First-principles data

compound & space group & system & theory & remark & result & lab value \\
\hline
LiI & Fm-3m & - & PBEsol & - & mean electronic relative permittivity 4.345; long-wavelength refractive index (mean over directions) 2.084; birefringence (extraordinary less ordinary index) 0.000 & electronic permittivity = 3.8 (tabulated), refractive index = 1.955 (NaCl type, at 589 nm, 291 K) \\
Ga3AlN4 & P3m1 & - & PET-OMAD-S (machine-learned potential) & - & volume 11 Å³/atom & - \\
Nb2S5 & Pmmn & at 4 GPa & PET-OMat-S (machine-learned potential) & - & enthalpy relative to the I4/mmm structure -384.9 meV/atom & - \\
AgSn2As2 & R-3m, no. 166 & - & r²SCAN & - & volume 24 Å³/atom & - \\
Heusler LuCu2In & Fm-3m, no. 225 & - & PBEsol & - & density 10.34 g/cm³; mean distance to the nearest neighbour 2.791 Å; lattice constant a 6.446 Å; mean distance from the Cu site to its 8 nearest neighbours 2.791 Å & a = 6.509 Å (MnCu2Al type) \\
ZrWC2 & P-6m2, no. 187 & - & PBE & - & elastic constant C13 147.9 GPa; elastic constant C33 597.9 GPa; elastic constant C44 107.3 GPa; Drude plasma energy (mean over directions) 3.376 eV; Drude plasma energy (in the basal plane) 2.797 eV; Drude plasma energy (along c) 4.307 eV & - \\
Ta4Nb4SiCN4 & C222, no. 21 & -3% biaxial strain in the (001) plane & PBEsol & - & density of states within about 0.4 eV of the Fermi level 0.396 states/eV per atom; energy relative to the unstrained cell 37.91 meV/atom; mean in-plane stress, positive in tension -16.64 GPa & - \\
Ca3Mn2O7 & Cmcm, no. 63 & -3.6% uniaxial strain along [001] & PBE & - & net magnetic moment 0.5 μB/atom & - \\
Zr2GeSiO8 & P3m1, no. 156 & - & PBE & - & theoretical smallest direct gap 3.842 eV & - \\
Ni2SeO & P4/mmm & at 2.5 GPa & LAK & doubtful & volume 14 Å³/atom & - \\
PbSnO2 & P4mm, no. 99 & - & PBE+D3(BJ) & - & formation energy -1.3 eV/atom & - \\
In4P3N & P-43m, no. 215 & - & SevenNet-l3i5 (machine-learned potential) & - & bulk modulus 60 GPa & - \\
Na3Cr3GeO8 & P2/m, no. 10 & -2% uniaxial strain along [010] & PBEsol & - & lattice constant a 5.037 Å; lattice constant b 5.775 Å; lattice constant c 5.712 Å; density 4.464 g/cm³; mean distance to the nearest neighbour 2.021 Å; shortest distance from Cr to its first shell of neighbours 1.974 Å & - \\
CuPt-ordered InGaSb2 & - & -1.2% biaxial strain in the (0001) plane & HSE06 & - & theoretical band gap 0.0 eV & unstrained Ga0.5In0.5Sb (alloy, F-43m): band gap = 0.43 eV \\
orthorhombic WSnO4 & - & -1.2% biaxial strain in the (010) plane & HSE06@PBE & - & theoretical band gap 1.8 eV & unstrained WSnO4 (α (orthorhombic), Pnna): band gap = 1.7 eV (indirect, approximate) \\
IrCo2NiSi8 & C2/m, no. 12 & - & MACE-MPA-0 (machine-learned potential) & - & formation energy -0.5 eV/atom & - \\
CuInSi & I4mm, no. 107 & - & LDA & doubtful: it includes the strain energy of another functional's geometry & formation energy 0.3 eV/atom & - \\
Ba2SrTi3O9 & Pm, no. 6 & -0.8% biaxial strain in the (001) plane & PET-MAD-S 1.6 (machine-learned potential) & - & energy relative to the unstrained cell 1.086 meV/atom; mean in-plane stress, positive in tension -1.740 GPa & - \\
TiRh & P4/mmm & -3% biaxial strain in the (110) plane & revTPSS & - & density of states within about 0.2 eV of the Fermi level 1.184 states/eV per atom; mean Fermi velocity 3.683 10⁵ m/s; energy relative to the unstrained cell 24.10 meV/atom; mean in-plane stress, positive in tension -8.975 GPa & - \\
HfPtS2Te2 & Pm, no. 6 & +2% biaxial strain in the (001) plane & rev-vdW-DF2 & - & lattice constant a 6.313 Å; lattice constant b 3.836 Å; lattice constant c 6.064 Å; density 7.837 g/cm³; mean distance to the nearest neighbour 2.560 Å; shortest distance from S to its first shell of neighbours 2.493 Å & - \\
Ti4CN3 & Cmmm, no. 65 & - & SevenNet-0 (machine-learned potential) & - & volume 10 Å³/atom & - \\
CdHgCl2Br2 & P2_1/m, no. 11 & - & PBE+D3(BJ) & doubtful & hole mass (harmonic mean over directions) 1.199 m_e & - \\
cubic Na3SbSe4 & I-43m, no. 217 & -2.4% biaxial strain in the (001) plane & PBE & - & theoretical band gap 0.9 eV & - \\
AgGaSeTe & P4mm & - & optB88-vdW & doubtful & density of states within about 0.2 eV of the Fermi level 0.546 states/eV per atom & - \\
Mg2ZnO3 & P-3m1, no. 164 & +2.4% biaxial strain in the (0001) plane, other dimensions held & HSE06@PBE & - & theoretical smallest direct gap 5.033 eV & - \\
LuSH & P4/nmm, no. 129 & - & SevenNet-0 (machine-learned potential) & - & volume 14 Å³/atom & - \\
GeSiO4 & P6_3, no. 173 & on the lattice of SnSiO4 & PBE & without LO-TO splitting & highest zone-center phonon frequency 1049 cm-1 & - \\
GeSnBr2I2 & R3m & -2.4% uniaxial strain along [1-100] & PBE & - & theoretical band gap 1.8 eV & - \\
ZrTi4N5 & Immm, no. 71 & +1% biaxial strain in the (001) plane & GFN1-xTB (tight binding) & - & energy relative to the unstrained cell 3.023 meV/atom; mean in-plane stress, positive in tension 4.225 GPa & - \\
Mg2Pt3O8 & R-3m, no. 166 & - & PBE0@PBE & - & theoretical band gap 4.2 eV & - \\
Ta8C3N5 & Pmmm, no. 47 & Pmmm order with 54% unlike pairs & PBE & - & volume 11 Å³/atom & - \\
Sc5AlN6 & C2/m, no. 12 & - & PBE & doubtful: it includes the strain energy of another functional's geometry & formation energy -2.0 eV/atom & - \\